Simulation summary

When CaEuN2 in C2/m is calculated with r²SCAN+rVV10, the shear modulus μ is 48 GPa and the Young's modulus is 118 GPa.

We ran HSE06 on SrHfO3 in Pnma and found that its theoretical smallest direct band-gap energy E_g,dir is 5.86 eV and its theoretical band gap with SOC is 5.75 eV. In the lab, SrHfO3 (Pnma) shows a band gap of 6.1 eV (film, spectroscopic ellipsometry).